Computed values

Task: estimate the DFT-LDA result for ScBiSe<sub>3</sub> in P2<sub>1</sub>/m.
Answer: volume 26.0 Å³/atom

Task: estimate the DFT-LDA result for LaTiGaGe2 in I-4m2.
Answer: volume 19.3 Å³/atom

Task: estimate the DFT (r2SCAN) result for V<sub>2</sub>W<sub>3</sub>C<sub>5</sub> in Amm2.
Answer: volume 10.0 Å³/atom

Q: What does r2SCAN+D3(BJ) give for Cu<sub>3</sub>AuF<sub>8</sub> in C2/m (remark: not the ground state)?
A: The volume is 12.4 Å³/atom.

Task: estimate the EAM (force field) result for Ag<sub>2</sub>Pt<sub>5</sub>Cu in I4/mmm.
Answer: volume 14.6 Å³/atom

Task: estimate the PET-MAD-S 1.6 (machine-learned potential) result for Fr<sub>2</sub>WOCl<sub>5</sub> in I4mm (8 GPa).
Answer: volume 23.5 Å³/atom

Q: What does DFT (PBEsol) give for lead metaniobate (PbNb<sub>2</sub>O<sub>6</sub>) in C2/m (+1.5% equibiaxial strain in (001))?
A: The volume is 14.9 Å³/atom.
When unstrained PbNb2O6 (R3m) is measured, the volume is 13.62 Å³/atom (diffraction).

Task: estimate the DFT-LDA result for Cs<sub>4</sub>TlCl<sub>5</sub> in I4 (-1.2% [100] uniaxial strain).
Answer: volume 36.7 Å³/atom